## HfO4Zr (space group P2/c)
PBEsol results
energy of formation: -3.58 eV per atom

## rutile-type O2Zr, (001) biaxial strain, ε = -0.5%
PBEsol results
remark: without LO-TO splitting
top optical phonon: 778 cm⁻¹
observed: unstrained O2Zr (monoclinic, P21/c): highest zone-centre phonon = 757 cm⁻¹ (highest Raman-active mode, Raman spectroscopy)

## Sn2Cd2Se3Te (space group Pmmm), on the lattice of Sn2Ge2Se3Te
LDA results
density of states within about 0.2 eV of the Fermi level: 0.191 states/eV per atom

## GaIn6P7 (space group R3m), (0001) biaxial strain, ε = -2.4%
PBE+D4 results
calculated smallest direct gap: 0.587 eV

## AsCaCr2P (space group P3m1), at a pressure of 4 GPa
PBE results
volume: 18.0 Å³ per atom

## InN7Sc6 (space group R-3m)
SevenNet-0 (machine-learned potential) results
lowest optical phonon at the zone centre (negative if imaginary): 69.32 cm⁻¹

## GaO3Sc (space group R3c), -2% [0001] uniaxial strain
PBEsol results
remark: doubtful
hole mass (harmonic mean over directions): 1.944 m_e

## ScCu2AlO4 (space group C2/m)
r2SCAN results
calculated smallest direct gap: 2.386 eV

## HfMg2O6Sn (space group P4/mmm)
PBEsol results
volume: 13.0 Å³ per atom

## SeV (space group Fm-3m)
WC results
remark: not the ground state
density of states within about 0.2 eV of the Fermi level: 1.463 states/eV per atom
mean Fermi velocity: 2.023 10⁵ m/s
spin polarisation near the Fermi level: 84.08 %
shear modulus (Hill average): 19.44 GPa
Young's modulus (Hill average): 53.98 GPa
elastic constant C11: 182.2 GPa

## SrCu2O3 (space group Cmmm)
r2SCAN results
remark: without LO-TO splitting
top optical phonon: 600 cm⁻¹

## HfO5W (space group Pmn2_1)
PBE results
mean electron mass: 0.75 electron masses

## CuAu-ordered GaAlAs2 (space group P-4m2)
r2SCAN results
remark: without LO-TO splitting
top optical phonon: 375 cm⁻¹

## CO6Si2 (space group C2), (001) biaxial strain, ε = -1.5%
LDA results
longest distance from O to its first shell of neighbours: 1.609 Å
strain normal to the (001) plane: 0.892 %

## C6GeSi5 (space group P3m1)
PET-OMat-S (machine-learned potential) results
energy of formation: -0.15 eV per atom

## AgInAu2Sn (space group P3m1), +1.2% biaxial strain in the (10-10) plane
PBE results
lattice constant c: 6.194 Å
density: 10.75 g/cm³
mean distance to the nearest neighbour: 2.822 Å
shortest distance from Sn to its first shell of neighbours: 2.836 Å
longest distance from Sn to its first shell of neighbours: 3.628 Å
strain normal to the (10-10) plane: -1.764 %

## Bi2GeI2Sb2 (space group R-3m)
vdW-DF-cx results
remark: doubtful: the gap is so narrow that the bands may be inverted
hole mass (harmonic mean over directions): 0.036 m_e

## AsPSb2 (space group P2_13)
PBEsol results
remark: doubtful: it includes the strain energy of another functional's geometry
energy of formation: 0.32 eV per atom

## 4H-CSi, initialized in form 1 of P63mc
Tersoff (force field) results
volume: 10.4 Å³ per atom
observed: CSi (R3m): volume = 10.33 Å³/atom (diffraction)

## ScInN2 (space group R-3m), +1.5% biaxial strain in the (0001) plane
PET-OMat-S+D3(BJ) (machine-learned potential) results
remark: without LO-TO splitting
top optical phonon: 551 cm⁻¹

## Mg2O4Si (space group P-3m1)
r2SCAN results
volume: 10.4 Å³ per atom
observed: Mg2O4Si (Pnma): volume = 10.37 Å³/atom (diffraction)

## AgAs2Mn2Pd (space group P-4m2)
PBEsol results
remark: not the ground state
volume: 16.0 Å³ per atom

## TaNbC (space group P3m1)
SevenNet-l3i5 (machine-learned potential) results
lowest optical phonon at the zone centre (negative if imaginary): 148.5 cm⁻¹

## BaPtSn (space group P-6m2)
PET-MAD-S 1.6 (machine-learned potential) results
energy of formation: -0.89 eV per atom

## AlO4V (space group P-42_1m)
PBEsol results
energy of formation: -2.55 eV per atom

## Ga3N2P (space group P3m1), (0001) biaxial strain, ε = +2.4%
PBEsol results
density of states within about 0.4 eV of the Fermi level: 0.047 states/eV per atom
energy relative to the unstrained cell: 12.03 meV/atom
mean in-plane stress, positive in tension: 5.985 GPa

## AsIn6N5 (space group Cm)
r2SCAN results
density of states within about 0.4 eV of the Fermi level: 0.058 states/eV per atom

## Br2Ni (space group R-3m), (0001) biaxial strain, ε = +1.6%
PBE+D3(BJ) results
volume: 23.6 Å³ per atom
observed: unstrained Br2Ni (R-3m): volume = 24.21 Å³/atom (diffraction)

## Ge2Ni6Si (space group P-6)
PET-OMat-S (machine-learned potential) results
remark: without LO-TO splitting
top optical phonon: 378 cm⁻¹

## CdHgTe3Zn (space group P3m1), +1.6% [11-20] uniaxial strain
PBE+D3 results
calculated band gap: 0.15 eV

## chalcopyrite As2GeMg, at the lattice parameters of MgSiAs2
PBEsol results
mean electron mass: 0.14 electron masses

## HfSe2SnTe2, sheet, under an in-plane biaxial strain of +1.2%
PET-OMAD-S (machine-learned potential) results
energy relative to the unstrained cell: 2.355 meV/atom
mean in-plane stress, positive in tension: 0.701 N/m